Calculated properties

We ran PBE on the CdZn2O3 (010) surface in Imm2, No. 44 (15.3 Å thick film) and found that its electron affinity is 5.45 eV.

When a sheet of TiSn2S4Se2 in Cm, No. 8 (2-layer-thick film) is calculated with r2SCAN+rVV10 (remark: doubtful), the electron affinity is 5.98 eV.

When a neutral Te-site vacancy (6-fold site) in rhombohedral antimony telluride in R-3m, No. 166 (Sb-rich limit, 35-atom supercell) is calculated with PET-OMAD-S+D3(BJ) (machine-learned potential), the defect formation enthalpy ΔH_f is 1.50 eV.

When the ordered W0.5Mo0.5Si2 (110) surface in C2/m, No. 12 (8.9 Å thick film) is calculated with PBEsol, the electronic DOS in a window of about ±0.2 eV centered on the Fermi energy is 0.467 states/eV per atom.

When the ZrCuSi2 (100) surface in P4/nmm, No. 129 (3.7 Å thick film) is calculated with PBEsol, the work function is 4.68 eV.

When Ca2PtZn in Amm2, No. 38 is calculated with PBE, the volume is 24.9 Å³ per atom.

We ran PBE on ordered CuAl0.5Ga0.5O2 in P-3m1, No. 164 and found that its calculated energy gap is 1.21 eV. As measured, CuAl0.5Ga0.5O2 (alloy, R-3m) has a band gap of 2.84 eV (optical absorption).

We ran PET-OMAD-S (machine-learned potential) on ZrSi2N4 in Fd-3m and found that its formation energy per atom is -1.07 eV per atom.

When the TaMoN2 (10-10) surface in P-3m1, No. 164 (5.0 Å thick film) is calculated with rev-vdW-DF2, the work function is 4.90 eV.

We ran HSE06 on the ordered Hf0.5Ti0.5O2 (010) surface in P2_12_12, No. 18 (10.1 Å thick film) and found that its calculated energy gap is 4.41 eV. When Hf0.5Ti0.5O2 (orthorhombic, Pbcn) is measured, the optical gap is 3.42 eV (film, annealed, indirect allowed transition, XPS Hf:Ti 0.38:0.62, optical absorption).

We ran PBEsol on a neutral Al-on-Ru antisite in RuCoAl2 in Fm-3m, No. 225 (32-atom simulation cell) and found that its electronic DOS in a window of about ±0.4 eV centered on the Fermi energy is 0.372 states/eV per atom.

We ran PBEsol on the beta-tin nitride (0001) surface in P6_3/m, No. 176 (6.9 Å thick film) and found that its E_vac − E_VBM is 5.83 eV. As measured, Sn3N4 (Fd-3m) has an ionisation energy of 5.9 eV (film).

We ran PBE on the ordered Mg0.5Zn0.5O (11-20) surface in P3m1, No. 156 (4.9 Å thick film) and found that its calculated minimum direct band gap is 2.079 eV. Experiment gives Mg0.5Zn0.5O (alloy, P63mc) a band gap of 4.5 eV (film).

When Li3Ag in Fm-3m, No. 225 is calculated with r2SCAN, the electronic DOS in a window of about ±0.4 eV centered on the Fermi energy is 0.343 states/eV per atom.

We ran WC on Zn2Zr4NiPdIn2 in Amm2, No. 38 and found that its calculated energy gap is 0.00 eV.

We ran LDA on rock salt nickel hydride (remark: doubtful) and found that its electronic DOS in a window of about ±0.2 eV centered on the Fermi energy is 0.384 states/eV per atom.

We ran PBEsol on the Ge2SbAuTe5 (11-20) surface in P3m1, No. 156 (6.4 Å thick film) and found that its work function is 4.48 eV.

We ran PBE+D3(BJ) on TlGaTeS in R3m and found that its formation energy per atom is -0.20 eV per atom.

We ran PBEsol on HfTi5N6 in P-1 and found that its electronic DOS in a window of about ±0.4 eV centered on the Fermi energy is 0.403 states/eV per atom.

We ran PBEsol on the (010) surface of NiSb2 in Pnnm (12.7 Å film) (remark: doubtful: it includes the strain energy of another functional's geometry) and found that its γ_surf is 0.96 J m-2.

When Sr substituting for Y (site 3 of 5) in LaY5O9 in Cm (20% Sr) is calculated with vdW-DF2 (remark: doubtful: a missing or small moment may come from starting with too little spin, or none), the net spin magnetization integrated over the cell is 0.000 μB and the largest local spin magnetic moment μ_spin is 0.000 μB.

When CsRbAgSbCl6 in F-43m, No. 216 is calculated with PBEsol, the direction-averaged optical dielectric constant is 4.794, the long-wavelength index of refraction (isotropic average) is 2.189 and the linear birefringence (e-ray index minus o-ray index) is 0.000.

We ran MACE-MPA-0 (machine-learned potential) on Ta2VC3 in Immm (remark: without LO-TO splitting) and found that its ω_max(Γ) is 664 cm-1.

We ran PBEsol on Co incorporated on the Ni sublattice in PdNiGe in P4/nmm, No. 129 (doped with 25% cobalt) and found that its electronic DOS in a window of about ±0.4 eV centered on the Fermi energy is 0.257 states/eV per atom.